First-principles data

Calculations on orthorhombic ordered Sn₀.₅Ge₀.₅O₂ (Cmmm) (-2% biaxial strain in the (001) plane) with CHGNet 0.3.0 (machine-learned potential) yield a lowest Γ-point phonon frequency excluding acoustic modes (imaginary reported as negative) of 50.51 1/cm. Calculations on MgCuZn2O4 (P-42m) with DFT (PBEsol) yield a net magnetization of 0.12 μ_B/atom. With r2SCAN meta-GGA, we obtain for B2 MnNi a cell volume per atom of 12.5 Å^3/atom. When it is measured, the volume is 13.23 Å³/atom (diffraction). With DFT-LDA, we obtain for tetragonal Ag₂Na₂SeTe (P4mm) a calculated energy gap of 0.00 eV. Calculations on monoclinic ordered Nb₀.₅Ta₀.₅Al₃ (C2/m) (+2% biaxial strain in the (001) plane, other dimensions held) with DFT (PBE) yield a nearest-neighbor distance averaged over all atoms of 2.756 Å, a smallest first-neighbour distance of aluminum of 2.755 Å and a first-shell Al bond distance (max.) of 2.945 Å. Calculations on hexagonal Ga₂Sr (P6/mmm) (-3% uniaxial strain along [1-100]) with optB88-vdW yield a DOS within ~0.2 eV of EF of 0.436 states/eV per atom, an average band velocity magnitude at EF of 5.640 10⁵ m/s and a σ (uniaxial, tension positive) of -3.472 GPa. Calculations on VO (I4/mmm) (+5.4% shear strain between [110] and [001]) with DFT (PBE) yield a net magnetization of 0.00 μ_B/atom. With DFT (PBE), we obtain for trigonal CSi₃ (P3m1) a cell volume per atom of 14.9 Å^3/atom.